First-principles data

Q: What does PBEsol give for NiAgCu$_2$ (space group R3m, No. 160)?
A: The resistivity times mean free path, ρλ (in the basal plane) is 7.133 10⁻¹⁶ Ω m² and the resistivity times mean free path, ρλ (along c) is 10.78 10⁻¹⁶ Ω m².

Q: What does PBEsol give for Zn$_4$S$_2$SeTe (space group Pmm2, No. 25) (-3% (010) biaxial strain)?
A: The mean electron mass is 0.13 electron masses.

Task: estimate the CHGNet 0.3.0 (machine-learned potential) result for Ti3CN2 (space group P-3m1) (+0.5% biaxial strain in the (0001) plane).
Answer: volume 9.8 Å³ per atom

Q: What does PET-MAD-S 1.6 (machine-learned potential) give for MgSiSb$_2$ (space group R-3m, No. 166)?
A: The energy of formation is 0.06 eV per atom.

Q: What does r2SCAN give for Ga$_5$AlN$_6$ (space group R3, No. 146) (-0.8% (0001) biaxial strain)?
A: The volume is 11.1 Å³ per atom.

Q: What does PBE+D3(BJ) give for CdMgSSe (space group P3m1)?
A: The energy of formation is -1.00 eV per atom.

Task: estimate the PBEsol result for ZnHfO$_3$ (space group R3c, No. 161).
Answer: energy of formation -2.75 eV per atom

Q: What does WC give for bcc iron (+4.5% (111) biaxial strain)?
A: The net moment is 2.19 μB per atom.
Experimentally, unstrained Fe (Im-3m) has a saturation moment per atom of 2.22 μB (magnetization).